First-principles data

Pb$_7$S$_4$Se$_3$ in P1 | r²SCAN+rVV10 | calculated largest energy gap near the Fermi level: 0.498 eV | calculated E$_{LUMO}$ − E$_{HOMO}$: 0.498 eV
VAgSrO$_4$ in P2$_1$/m, magnesium-on-silver substitution, 1 out of 4 | DFT (PBEsol) | calculated largest energy gap near the Fermi level: 2.170 eV | calculated E$_{LUMO}$ − E$_{HOMO}$: 0.000 eV
ZrLi$_2$Cs$_2$Se$_4$ in C222 | r2SCAN meta-GGA | calculated largest energy gap near the Fermi level: 2.907 eV | calculated E$_{LUMO}$ − E$_{HOMO}$: 2.907 eV
InS in Pnnm | vdW-DF | calculated largest energy gap near the Fermi level: 1.493 eV | calculated E$_{LUMO}$ − E$_{HOMO}$: 1.493 eV; vs experiment: band gap 1.9 eV (single crystal, 300 K, optical measurements)
GaIn$_6$PAs$_6$ in Imm2, magnesium-on-indium substitution (site 4 of 6), 1 out of 12 | HSE06 hybrid DFT | calculated largest energy gap near the Fermi level: 0.577 eV | calculated E$_{LUMO}$ − E$_{HOMO}$: 0.000 eV
3R-AlCuO$_2$, platinum-on-aluminum substitution, 1 out of 16 | r2SCAN meta-GGA | calculated largest energy gap near the Fermi level: 1.180 eV | calculated E$_{LUMO}$ − E$_{HOMO}$: 0.000 eV
chalcopyrite AlAgTe$_2$, ruthenium-on-silver substitution, 10% Ru doping | r2SCAN meta-GGA | calculated largest energy gap near the Fermi level: 1.215 eV | calculated E$_{LUMO}$ − E$_{HOMO}$: 1.215 eV; vs experiment: undoped AlAgTe2 (chalcopyrite, I-42d): band gap 2.27 eV (300 K)
Pb4SnS3Se2 in Cm, Bi substituting for Se (next to 6 Pb), 1 in 6 | r2SCAN meta-GGA | calculated largest energy gap near the Fermi level: 0.251 eV | calculated E$_{LUMO}$ − E$_{HOMO}$: 0.000 eV